DFT results

Compound	Space group	Method	Remark	Result	experiment
Ca4PdAg3	Pmm2	r²SCAN	-	volume 25.9 Å³ per atom	-
Zr4SnC2Te	P-6m2	r²SCAN	-	electrons per atom (filled shells, Zr 4d) 3.0; electrons per atom (filled shells, Sn 5s) 1.5; band centre from the Fermi level (filled shells, Sn 5s) -7.53 eV; electrons per atom (filled shells, Sn 5p) 2.8; band centre from the Fermi level (filled shells, Sn 5p) -2.73 eV; electrons per atom (filled shells, C 2p) 3.3	-
Ce3Pd20Si6	Fm-3m	r²SCAN	-	nearest neighbours (Pd–Si) 2.43 Å; nearest neighbours (Ce–Pd) 2.88 Å	-
CoNiAs	P4/nmm	r²SCAN	-	volume 12.2 Å³ per atom	-
RuRh2Au	P4/mmm	r²SCAN	-	mean interband ε2 from 800 to 2500 nm 94	-
Y4GaC2Bi	P-6m2	r²SCAN	-	states at Fermi level with spin-orbit coupling 0.20 per eV per atom	-
ScTiMo2C3	Cm	r²SCAN	-	elastic constant (C46) 5.3 GPa	-
ordered Nb3In0.5Al0.5	Pm-3	r²SCAN	-	volume 18.0 Å³ per atom	-
SrAg3Al2	Pnma	r²SCAN	-	mean Bader basin volume (Sr) 21.3 Å³; mean Bader basin volume (Ag) 27.3 Å³; mean Bader basin volume (Al) 13.0 Å³	-
Sc2MnZn3	P63/mmc	r²SCAN	-	resistivity times mean free path along worst axis 20.8 ×10⁻¹⁶ Ω m²; spin polarisation of current 20 %	-
MoAlP	I4mm	r²SCAN	-	absorption of a small sphere in water (400 to 700 nm) 4.9 μm²/μm³; absorption of a small sphere in water (700 to 1350 nm) 1.1 μm²/μm³	-
cerussite (PbCO3)	Pnma	r²SCAN	-	hydrostatic bulk modulus 61.2 GPa	bulk modulus = 63 GPa (powder, high-pressure X-ray diffraction)
alpha′H-Ca2SiO4	-	r²SCAN	-	energy of formation -3.29 eV per atom	formation enthalpy = -554 kcal/mol (Ca-olivine)
MnCoSn4	I4/m	r²SCAN	-	shear modulus 40.5 GPa; Young's modulus 103 GPa; Poisson ratio 0.27; density 8.06 g/cm³; hydrostatic bulk modulus 74.3 GPa; universal anisotropy index 0.89	-
Ni3Pd2Pt3	Pmmm	r²SCAN	-	mean Bader basin volume (Ni) 10.5 Å³; mean Bader basin volume (Pd) 14.2 Å³; mean Bader basin volume (Pt) 16.5 Å³	-
Tl4Er3ScS8	R-3m	r2SCAN+rVV10	-	volume 24.6 Å³ per atom	-
C8H16N2O6Zn	P21/c	r²SCAN	-	r2SCAN gap without the coupling 4.70 eV	-
Ti3Mn2Cu	P4/mmm	r²SCAN	-	field gradient Vzz (Mn) -0.14 ×10²¹ V/m²; field gradient's asymmetry (Mn) 0.00; quadrupole coupling size (Mn) 1.09 MHz; highest NQR line (Mn) 0.326 MHz; field gradient Vzz (Cu) -0.92 ×10²¹ V/m²; field gradient's asymmetry (Cu) 0.00	-
HgAl4O7	C2/c	r²SCAN	-	hole mass (along c) 0.77 m_e	-
K3CeP2	Ibam	r2SCAN+rVV10	-	nearest neighbours (Ce–P) 2.84 Å; nearest neighbours (K–P) 3.18 Å	-
BaGeO3	C2/c	r2SCAN with spin–orbit coupling	-	valence spin splitting 0.00 meV; valence spin splitting coefficient α 0.00 eV Å; conduction spin splitting 0.00 meV; conduction spin splitting coefficient α 0.00 eV Å	-
MgAg3Zn8	P3m1	r²SCAN	metallic, and in good metals electrons carry most of the heat	bulk over shear modulus 1.97; longitudinal sound speed 4.45 km/s; transverse sound speed 2.45 km/s; mean sound speed 2.73 km/s; Debye temperature 328 K; minimum lattice thermal conductivity 0.85 W/(m K)	-
Sr3Pt7Ag2	R-3m	r²SCAN	-	states at the Fermi level per eV per atom of its element (Sr 4d) 0.18; states at the Fermi level per eV per atom of its element (Pt 5d) 0.58; states at the Fermi level per eV per atom of its element (Ag 4d) 0.071	-
K3UNb2O9	P-3m1	r2SCAN+U	-	nearest neighbours (Nb–O) 1.99 Å; nearest neighbours (U–O) 2.15 Å; nearest neighbours (K–O) 2.88 Å	-
Ti3Zn2Sn	Cmmm	r²SCAN	metallic, and in good metals electrons carry most of the heat	bulk over shear modulus 1.51; longitudinal sound speed 5.64 km/s; transverse sound speed 3.34 km/s; mean sound speed 3.70 km/s; Debye temperature 431 K; minimum lattice thermal conductivity 1.0 W/(m K)	-
Mg5PaN5	C2/m	HSE	-	calculated band gap 0.74 eV	-
Ag2ZnIn	P4/mmm	r²SCAN	-	mean Bader charge (Ag) -0.28 e; mean Bader charge (Zn) 0.33 e; mean Bader charge (In) 0.24 e	-
Cs4PaO5	P-1	r²SCAN	-	electrons per atom (filled shells, O 2p) 4.9; band centre from the valence band top (filled shells, O 2p) -1.37 eV	-
Sr5Cr2N6	C2/c	r²SCAN	-	shear modulus 40.1 GPa; Young's modulus 104 GPa; Poisson ratio 0.30; density 4.70 g/cm³; hydrostatic bulk modulus 84.6 GPa; universal anisotropy index 0.55	-
NaLiPdO2	Imm2	r2SCAN shifted to the HSE06 gap	-	refractive index at long wavelengths 2.03; electronic permittivity 4.13; refractive index at 589 nm 2.11; birefringence at long wavelengths 0.241; birefringence at 589 nm 0.266; Abbe number 19	-
Pd2Pt3Al2	C2/m	r²SCAN	-	quadrupole coupling size (Al) 5.82 MHz; highest NQR line (Al) 1.74 MHz	-
CuPt-type PtAg	-	r²SCAN	-	interband ε2 (3 eV) 11; interband ε2 (5 eV) 5.2	-